Computed values

When Ga2Al5P7 [R3m] is calculated with r2SCAN meta-GGA, the volume is 20.4 Å^3/atom.
We ran GGA-PBEsol on MgAg2MnO4 [P2/m] (-1.5% (001) biaxial strain) and found that its largest local magnetic moment (spin contribution) is 2.504 Bohr magnetons, its E_strain is 4.318 meV atom⁻¹ and its mean in-plane stress σ∥ (positive = tensile) is -4.086 GPa.
When NiCuAl2 [P4/mmm] is calculated with BEEF-vdW, the calculated band gap is 0.00 eV.
When Sr3MoO6 [C2/m] (at 5 GPa) is calculated with evGW@r2SCAN, the strong optical absorption onset E_onset at 10 μm⁻¹ is 5.154 eV, the reflectance at 589 nm is 11.76 %, the RI at 589 nm is 2.044, the k at 589 nm is 0.000, the RI at 193 nm is 2.070 and the k at 193 nm is 1.539.
When C4H12F4O2Se2Sn2 [P-1] (at 2 GPa) is calculated with r2SCAN+D3(BJ), the unit-cell edge length a is 5.404 Å, the cell length b is 7.388 Å, the length of lattice vector c is 7.574 Å, the crystallographic density Dx is 3.412 g/cc, the nearest-neighbor distance averaged over all atoms is 1.407 Å and the longest F bond length in the first coordination shell is 2.342 Å.
We ran HSE06 hybrid DFT on Ga2Al3BAs6 [Cm] (+2.4% biaxial strain in the (010) plane, other dimensions held) and found that its calculated lowest direct band-gap energy E_dir is 1.186 eV.
We ran GGA-PBEsol on Nb3VMoC5 [Cm] and found that its D(E) averaged from about 0.2 eV below to about 0.2 eV above EF is 0.463 states/eV per atom.
When Be2CuScTe4 [I-42m] is calculated with SevenNet-l3i5 (machine-learned potential) (remark: without LO-TO splitting), the maximum zone-center phonon frequency (no LO-TO splitting) is 415 cm-1.
We ran r2SCAN meta-GGA on Hf2OsIn [P4/mmm] and found that its volume is 19.6 Å^3/atom.
We ran r2SCAN meta-GGA on MnBeZn2S4 [I-42m] and found that its magnetic moment per atom is 0.62 μ_B/atom.
When Li2Ba7Pb2P12O40 [P-1] is calculated with DFT-LDA (remark: doubtful: it includes the strain energy of another functional's geometry), the formation energy per atom is -2.85 eV/atom.
We ran DFT-LDA on Re3S3Se2Te [P3m1] and found that its D(E) averaged from about 0.2 eV below to about 0.2 eV above EF is 0.916 states/eV per atom and its largest local magnetic moment (spin contribution) is 0.000 Bohr magnetons.
When RhPt2Cu4Ni [I4/mmm] (-1.5% biaxial strain in the (001) plane, other dimensions held) is calculated with HSE06 hybrid DFT, the calculated band gap is 0.00 eV.
When Ba4NiAgO8 [Cmmm] (-1% [100] uniaxial strain) is calculated with r2SCAN meta-GGA, the unit-cell edge length a is 5.695 Å, the cell length b is 13.04 Å, the length of lattice vector c is 5.774 Å, the crystallographic density Dx is 6.536 g/cc, the nearest-neighbor distance averaged over all atoms is 2.163 Å and the shortest bond length from Ba to its first coordination sphere is 2.641 Å.
We ran r2SCAN meta-GGA on Hf4Nb4Mo [I4/mmm] (on the lattice of Ta4Nb4Mo) and found that its D(E) averaged from about 0.2 eV below to about 0.2 eV above EF is 1.317 states/eV per atom.
We ran HSE06 hybrid DFT on VIr3Ga2 [P4/mmm] (at 5 GPa) and found that its volume is 13.4 Å^3/atom.
When mu-Nb6Co7 [R-3m] is calculated with HSE06 hybrid DFT, the magnetic moment per atom is 0.99 μ_B/atom.
When TiCu2Al [P4/mmm] is calculated with LAK, the D(E) averaged from about 0.2 eV below to about 0.2 eV above EF is 0.460 states/eV per atom, the Fermi velocity averaged over the Fermi surface is 6.048 10⁵ m/s, the spin polarisation of the electronic states near the Fermi level is 8.10 % and the largest local magnetic moment (spin contribution) is 0.725 Bohr magnetons.
When AuAg5Sn6 [P-3m1] (on the lattice of AuCu5Sn6) is calculated with DFT-LDA, the D(E) averaged from about 0.4 eV below to about 0.4 eV above EF is 0.289 states/eV per atom.
When Co5Ge [P-3m1] (at 10 GPa) is calculated with PBEsol+DMFT, the calculated band gap is 0.00 eV.
We ran GGA-PBEsol on B19 WIr (-1.2% [001] uniaxial strain) and found that its volume is 14.6 Å^3/atom. As measured, unstrained WIr (Pmma) has a volume of 14.78 Å³/atom (diffraction).
When VHf2SSe5 [Cm] is calculated with r2SCAN+D3(BJ), the D(E) averaged from about 0.2 eV below to about 0.2 eV above EF is 0.394 states/eV per atom, the spin polarisation of the electronic states near the Fermi level is 68.32 % and the largest local magnetic moment (spin contribution) is 1.442 Bohr magnetons.
When Al2Hf2O7 [C2/m] is calculated with HSE06 hybrid DFT, the calculated band gap is 5.32 eV.
We ran r2SCAN meta-GGA on Al5N2PAs2 [R3m] (ordered R3m structure with 20% unlike-atom pairs) and found that its D(E) averaged from about 0.4 eV below to about 0.4 eV above EF is 0.043 states/eV per atom.